First-principles data

As measured, In (I4/mmm) has a resistivity of 8.33 μΩ cm (in the basal plane, 298 K) and an electron–phonon coupling constant of 0.8 (recommended thermodynamic lambda). As measured, In (tetragonal, I4/mmm) has a resistivity of 8 μΩ cm (single crystal, along c, 298 K). DFT-PBEsol predicts that In (indium) (No. 166) (remark: doubtful) has a phonon-induced electrical resistivity parallel to the basal plane at 300 K of 12.94 μΩ cm, a phonon-limited resistivity along the c axis at 300 K of 10.48 μΩ cm, a λ_e-ph of 1.171 and a 300 K electron mean free path of 6.750 nm.
PET-OMat-S (machine-learned potential) gives Bi4SeTe5 (No. 12) a K_0 of 20 GPa.
DFT-HSE06 gives RaTiO3 (Pm-3m) (on the lattice of RaHfO3) a computed direct gap E_g,dir of 2.814 eV.
DFT-HSE06 gives ZrTi5Ga2N2 (Amm2) a heat of formation of -1.1 eV per atom.
DFT-r2SCAN predicts that YGa3Al2N6 (No. 115) (on the lattice of ScGa3Al2N6) has an average nearest-neighbor distance of 1.933 angstrom and an average distance from the Y site to its 4 nearest neighbors of 2.174 angstrom.
PET-MAD-S 1.6 (machine-learned potential) predicts that Pb3Si2C3 (No. 42) has a heat of formation of 0.7 eV per atom.
mTASK predicts that Zn4S2SeTe (No. 115) has a computed band gap of 2.7 eV.
Experiment gives SrO (Fm-3m) a bulk modulus of 88 GPa (ultrasonics). DFT (LDA) gives SrO (strontium oxide) (No. 194) (started as P63/mmc) a K_0 of 83 GPa.
GAM predicts that MgK2ZnF6 (No. 225) has a computed band gap of 6.0 eV.
TPSS gives VNi2Si2 (No. 139) a density of states within about 0.2 eV of the Fermi energy of 0.390 states/eV per atom, a spin polarization near the Fermi level of -44.95 % and a largest single-site spin moment (m_max) of 0.869 μB.
DFT-HSE06 gives AuPd2In (No. 123) a computed band gap of 0.0 eV.
r2SCAN+rVV10 predicts that Sr2MnZnO2Se2 (Cm) has a total magnetic moment per atom of 0.0 μB/atom.
DFT-PBEsol predicts that In4S2Te3Se (P1) (+2% biaxial strain in the (010) plane, other dimensions held) has a strain energy E_s of 3.980 meV atom⁻¹ and an average in-plane stress (tensile positive) of 0.956 GPa.
DFT-PBEsol predicts that KBaAs (No. 216) has a K_0 of 24 GPa.
As measured, Fe2B (tetragonal CuAl2-type, I4/mcm) at ambient pressure has an ordered moment of 1.9 μB (for Fe). DFT (LDA) predicts that tetragonal diiron boride (at 8 GPa) has a density of states within about 0.2 eV of the Fermi energy of 1.031 states/eV per atom, a spin polarization near the Fermi level of 17.79 % and a largest single-site spin moment (m_max) of 0.996 μB.
PET-OMAD-S (machine-learned potential) gives Hf3AlN2 (No. 71) a frequency of the lowest Γ-point optical mode (negative values denote imaginary frequencies) of -54.69 cm⁻¹.
DFT-r2SCAN gives SrAl (No. 166) (remark: doubtful) an intraband plasma energy for polarisation parallel to the c axis of 1.339 eV.
r2SCAN+D3(BJ) predicts that As2SSe2 (No. 166) (-1.5% biaxial strain in the (0001) plane) has an average volume per atom of 22 A^3/atom.
DSH predicts that LaRhF6 (No. 148) (on the lattice of YRhF6) has a computed band gap of 8.3 eV.
In the lab, MgSiN2 (wurtzite-derived orthorhombic, Pna21) shows a highest zone-centre phonon of 1026 cm⁻¹ (powder, Raman). DFT-PBEsol predicts that chalcopyrite magnesium silicon nitride (remark: without LO-TO splitting) has a top zone-centre optical mode of 866 cm⁻¹.
DFT-r2SCAN gives NiCu4Sn (No. 216) a K_0 of 143 GPa.
PBE0+SOC predicts that Pb2TeI2 (No. 166) has a computed direct gap E_g,dir of 1.737 eV.
DFT-HSE06 gives CsKMg2Sb2 (No. 99) a computed band gap of 1.6 eV.
r2SCAN-L predicts that Ti6IrBi (Pm-3) (remark: doubtful: it includes the strain energy of another functional's geometry) has a heat of formation of -0.3 eV per atom.